Crystal	Symmetry	System	experimental value	Theory	Remark	Result
B2 TiCo	Pm-3m	-1.5% uniaxial strain along [111]	-	LDA	doubtful	volume 12.2 Å³/atom
Cs2CdPbH6	Fm-3m	-	-	PBEsol	-	bulk modulus 32 GPa
Pb2SeTe	P3m1	-	-	PBEsol	-	volume 38.5 Å³/atom
HfZr2TiO8	Amm2	-	-	PBE	-	calculated smallest direct gap 2.865 eV
InGa2Al3P6	Cm	-	-	PBEsol	-	energy of formation -0.44 eV/atom
Ta2CS	R-3m	-	-	r²SCAN	-	volume 13.8 Å³/atom
GaAlN2	P3m1	-3% biaxial strain parallel to (0001)	-	SevenNet-0 (machine-learned potential)	-	energy relative to the unstrained cell 27.88 meV/atom; mean in-plane stress, positive in tension -13.99 GPa
TiPtSi	Pnma	-2% biaxial strain in the (010) plane	-	PET-MAD-S 1.6 (machine-learned potential)	-	lowest optical phonon at the zone centre (negative if imaginary) 72.34 cm⁻¹
SnO	P63mc	-	SnO (P4/nmm): volume 18.13 Å³/atom (296 K, diffraction)	LDA	-	volume 19.2 Å³/atom
Mo4S7Se	Cm	uniaxial [010] strain of +1.5%	-	PBE+D2	-	calculated smallest direct gap 1.361 eV
CoCuAl2	P4/mmm	-	-	RPBE	-	net moment 0.12 μB/atom
IrCo2	P-3m1	P = 10 GPa	-	PBE	not the ground state	net moment 1.07 μB/atom
Sb2SSeTe	R3m	-0.75% biaxial strain parallel to (0001)	-	PBE+D3	-	energy relative to the unstrained cell 0.912 meV/atom; mean in-plane stress, positive in tension -0.676 GPa
gamma-Li3AsO4	Pnma	-	-	PBE	doubtful	hole mass (harmonic mean over directions) 3.760 m_e
In3GaN4	Pm	biaxially strained by +2% in the (010) plane, cell otherwise fixed	-	PET-MAD-S 1.6+D3(BJ) (machine-learned potential)	-	energy relative to the unstrained cell 12.13 meV/atom; mean in-plane stress, positive in tension 6.544 GPa
ThGeSe	I4/mmm	uniaxial [100] strain of +2.4%	-	AM05+SOC	doubtful	density of states within about 0.2 eV of the Fermi level 0.189 states/eV per atom
WMo2Si6	C222	uniaxial [001] strain of -2.4%	-	r²SCAN	-	lattice constant a 4.617 Å; lattice constant b 7.991 Å; lattice constant c 6.431 Å; density 7.618 g/cm³; mean distance to the nearest neighbour 2.515 Å; shortest distance from Si to its first shell of neighbours 2.503 Å
NaMn2InTe4	I-42m	-	-	PBE	-	volume 34.4 Å³/atom
hexagonal GaP	-	-	GaP (sphalerite, F-43m): hole mass 0.67 m_e	PBE	-	hole mass (harmonic mean over directions) 0.244 m_e
Ba2LaTaO6	R-3	-	-	SevenNet-0 (machine-learned potential)	-	volume 16.6 Å³/atom
TaNbMo2Al12	Pmmm	-1.5% biaxial strain parallel to (001)	-	r²SCAN	-	calculated band gap 0.00 eV
Al2TaNbO8	Imm2	-	-	PBEsol	-	density 6.117 g/cm³; mean distance to the nearest neighbour 1.902 Å; lattice constant a 6.466 Å; lattice constant b 6.475 Å; lattice constant c 5.911 Å; mean distance from the Al site to its 6 nearest neighbours 1.929 Å
GeSb2Se2Te2	Imm2	-	-	PBE	-	lattice constant a 5.921 Å; lattice constant b 5.981 Å; lattice constant c 12.04 Å; density 5.679 g/cm³; mean distance to the nearest neighbour 2.732 Å
MoCrO6	Amm2	-	-	rev-vdW-DF2	-	hole mass (harmonic mean over directions) 1.534 m_e